Measurements on Si (Fd-3m) find a shear modulus of 66.2 GPa, a Young's modulus of 163 GPa (single crystal, listed for {111} crack plane), a C11 of 165.7 GPa (single crystal, 298 K, adiabatic), a C12 of 63.94 GPa (300 K) and a C44 of 80 GPa (cubic, single crystal, 298 K, adiabatic). At the WC level, diamond cubic Si shows a shear modulus (VRH average) of 59.18 GPa, a Hill Young's modulus EH of 145.7 GPa, a C11 of 150.1 GPa, a C12 of 60.21 GPa and a C44 of 71.18 GPa.
At the PBEsol level, Zn7S6Se [Imm2, No. 44] ((001) biaxial strain, ε = -1%) shows an average electron effective mass of 0.16 m₀.
According to r2SCAN, ordered In0.75Al0.25N [Pm, No. 6] has an average electron effective mass of 0.11 m₀.
At the HSEsol level, a sheet of TiS2 shows a calculated bandgap energy of 0.50 eV.
According to PBE, MnCuP [P-62m, No. 189] has an average volume per atom of 12.4 Å³ per atom.
According to PBEsol, orthorhombic NaOH (+4.5% biaxial (001) strain at constant perpendicular cell length) (remark: doubtful) has a reciprocal of the direction-averaged inverse hole effective mass of 1.347 m₀.
According to PBEsol, Ti5Si3C [P6_3/mcm, No. 193] ((0001) biaxial strain, ε = +1.5%) has a D(E) averaged from about 0.4 eV below to about 0.4 eV above EF of 0.579 states/eV per atom, a strain energy per atom of 7.042 meV/atom and a mean in-plane stress (negative in compression) of 5.646 GPa.
At the Stillinger-Weber (force field) level, ordered Cd0.5Hg0.5Se0.5Te0.5 [P3m1, No. 156] shows an average volume per atom of 30.7 Å³ per atom.
According to PBE+D3(BJ), Se2S [C2, No. 5] ((001) biaxial strain, ε = -3%) has a strain energy per atom of 3.913 meV/atom and a mean in-plane stress (negative in compression) of -0.873 GPa.
At the vdW-DF-C09 level, cubic PbZrO3 [Pm-3m, No. 221] (remark: doubtful) shows a reciprocal of the direction-averaged inverse hole effective mass of 1.587 m₀.
According to RPBE, BaMo2As2 [I4/mmm] has a D(E) averaged from about 0.2 eV below to about 0.2 eV above EF of 0.667 states/eV per atom.
At the r2SCAN level, ScNiBi [F-43m, No. 216] (in the YNiBi lattice) shows a magnetization M of 0.00 μ_B/atom.
As measured, MgCuSb (F-43m) has a volume of 19.55 Å³/atom (diffraction). At the PW91 level, half-Heusler MgCuSb [F-43m, No. 216] shows an average volume per atom of 20.3 Å³ per atom.
According to PET-OMAD-S (machine-learned potential), YGaS3 [R3c, No. 161] (0.5 GPa) has a C44 of 23.65 GPa, a Hill-averaged Poisson ratio of 0.342, a longitudinal acoustic velocity (polycrystalline average) of 5.274 km s⁻¹, a transverse elastic wave velocity in the polycrystal of 2.582 km s⁻¹ and a Debye temperature derived from elastic moduli of 300.4 K.
According to PBE+D3(BJ), a 2D slab of ordered W0.5Mo0.5S0.25Te1.75 (strained +1.5% along both in-plane axes) has a nearest-neighbor distance averaged over all atoms of 2.665 Å, a separation of the outermost nuclei along the surface normal of 10.51 Å, a minimum first-shell distance around S of 2.391 Å and a longest center-to-vertex distance in the S coordination polyhedron of 2.407 Å.
Measurements on unstrained ThCr2B6 (Immm) find a volume of 9.67 Å³/atom (diffraction). At the SevenNet-l3i5 (machine-learned potential) level, ThCr2B6 [Immm, No. 71] (-3% uniaxial strain parallel to [001]) shows an average volume per atom of 9.4 Å³ per atom.
According to LDA, Cu2NbN2Br [P-6m2] has an a-axis lattice constant of 3.079 Å, a length of lattice vector c of 9.137 Å, a calculated density of 7.258 g/cc, a nearest-neighbor distance averaged over all atoms of 2.101 Å, a minimum first-shell distance around Br of 2.368 Å and a longest center-to-vertex distance in the Br coordination polyhedron of 2.368 Å.
Experiment gives BaZr0.5Sn0.5O3 (alloy, Pm-3m) a band gap of 4.2 eV (UV-vis diffuse reflectance at room temperature). According to r²SCAN0, Ba2ZrSnO6 [Fm-3m, No. 225] has a calculated bandgap energy of 7.22 eV.
At the HSE06@PBE level, Rb2TaNbO6 [P4/mmm] shows a calculated bandgap energy of 3.42 eV.
At the MACE-MPA-0 (machine-learned potential) level, a sheet of HfSSe shows a lowest q = 0 optical phonon frequency ν_opt (minus sign if imaginary) of 41.00 1/cm.
According to PBE+U, CsGaVO4 [Imm2] has a calculated band gap on the k-point mesh, which may exceed the true gap (0 if below 0.1 eV) of 1.58 eV.
At the HSE06 level, ordered Sn0.2Si0.3Ge0.5 [I-4m2, No. 119] ((001) biaxial strain, ε = +1.2%) shows a calculated smallest direct gap of 0.679 eV.
According to GFN1-xTB (tight binding), SnGe [P2] has an average volume per atom of 20.1 Å³ per atom.
At the PBE level, Mg2AuCu3 [R-3m, No. 166] ((0001) biaxial strain, ε = +1.5%) shows a D(E) averaged from about 0.2 eV below to about 0.2 eV above EF of 0.426 states/eV per atom, a strain energy per atom of 3.454 meV/atom and a mean in-plane stress (negative in compression) of 2.353 GPa.